{"formula": "orthorhombic TcTiRa₂O₆", "sg": "Amm2, no. 38", "xc": "r2SCAN+U", "highest magnetic moment on any atom [μB]": 1.54, "magnetisation μ_0M [T]": 0.00, "energy by which FM order is favored over the best competing order [meV per magnetic atom]": -310}
{"formula": "tetragonal InCuPdLu", "sg": "P4/nmm, no. 129", "xc": "r2SCAN", "net magnetization [μB/atom]": 0.00}
{"formula": "CsBa2F5", "sg": "Imm2", "xc": "r2SCAN", "formation energy [eV atom⁻¹]": -3.79}
{"formula": "monoclinic SnTiF₈", "sg": "P2/c, no. 13", "xc": "r2SCAN+rVV10", "average volume per atom [Å^3/atom]": 13.1}
{"formula": "monoclinic In₃TlS₅", "sg": "C2/m, no. 12", "xc": "HSE06", "formation energy [eV atom⁻¹]": -0.66}
{"formula": "hexagonal Mo₂VP₃", "sg": "P6̄m2, no. 187", "xc": "r2SCAN", "compression modulus [GPa]": 213}
{"formula": "K2Sr(O2)2", "sg": "Ibam", "xc": "r2SCAN", "remark": "without LO-TO splitting", "highest phonon wavenumber at q = 0 (without LO–TO splitting) [cm^-1]": 834}
{"formula": "tetragonal SrIF", "sg": "P4/nmm, no. 129", "xc": "PBE", "average volume per atom [Å^3/atom]": 30.3}
{"formula": "hexagonal FeSr₃Na₃As₄", "sg": "P6₃mc, no. 186", "xc": "r2SCANh", "electronic band gap (r2SCANh hybrid meta-GGA) [eV]": 1.51, "minimum direct gap minus fundamental gap from r2SCANh [eV]": 0.04}
{"formula": "orthorhombic IrZr", "sg": "Pnma, no. 62", "xc": "PBE", "compression modulus [GPa]": 177}
{"formula": "Cs3Ru2O8", "sg": "R-3m", "xc": "r2SCAN", "formation energy [eV atom⁻¹]": -1.40}
{"formula": "Ra3In2O5Cl2", "sg": "I4/mmm", "xc": "HSE06", "calculated direct band gap [eV]": 3.28}
{"formula": "Ba5CdSn3", "sg": "P63/mcm", "xc": "r2SCAN", "net magnetization [μB/atom]": 0.00}
{"formula": "triclinic FeS₂O₆F₂", "sg": "P1̄, no. 2", "xc": "r2SCAN+U", "density [g/cm³]": 2.68, "ΔE vs. competing phases [meV/atom]": -23}
{"formula": "orthorhombic AuKI₂", "sg": "Pnma, no. 62", "xc": "r2SCAN+rVV10", "average volume per atom [Å^3/atom]": 37.0}
{"formula": "LaAu", "sg": "Pnma", "xc": "PBE", "average volume per atom [Å^3/atom]": 27.9}
{"formula": "monoclinic MnCuTeO₆", "sg": "C2, no. 5", "xc": "r2SCAN", "formation energy [eV atom⁻¹]": -1.27}
{"formula": "Hf9S", "sg": "P-6m2", "case": "species: O2", "xc": "r2SCAN+rVV10", "negative of the reaction energy for O₂ uptake [eV per molecule]": 12.42, "gravimetric O₂ uptake in the first step [%]": 1.1}
{"formula": "hexagonal BiRbS₂", "sg": "P6₃/mmc, no. 194", "observed": "BiRbS2 (R-3m): band gap 1.36 eV (300 K, thermal gap)", "xc": "HSE06", "calculated bandgap energy [eV]": 1.75}
{"formula": "orthorhombic CoWB", "sg": "Pnma, no. 62", "xc": "r2SCAN", "shear modulus [GPa]": 214, "modulus of elasticity [GPa]": 536}
{"formula": "hexagonal SnLu₃Li₃Ge₂", "sg": "P6̄2m, no. 189", "xc": "r2SCAN", "average volume per atom [Å^3/atom]": 19.9}
{"formula": "cubic Cs₆OI₂", "sg": "Fm3̄m, no. 225", "xc": "r2SCAN", "net magnetization [μB/atom]": 0.00}
{"formula": "monoclinic CrAgP₂S₆", "sg": "P2/c, no. 13", "xc": "r2SCAN+rVV10", "highest magnetic moment on any atom [μB]": 2.70, "magnetisation μ_0M [T]": 0.00, "energy by which FM order is favored over the best competing order [meV per magnetic atom]": -33}
{"formula": "orthorhombic Al₂Ni₂Er₃Si₂", "sg": "Amm2, no. 38", "case": "wavelength: 633, thickness: 10", "xc": "PBEsol", "minimum plasma frequency over polarization directions [eV]": 2.63, "ω_p,mid/ω_p,max (principal values)": 0.97, "reflectivity R(λ = 633 nm) [%]": 53, "quasi-static Q_LSPR (−ε_1/ε_2) at 633 nm": 0.00, "CIELAB lightness": 77, "colour coordinate a*": -1}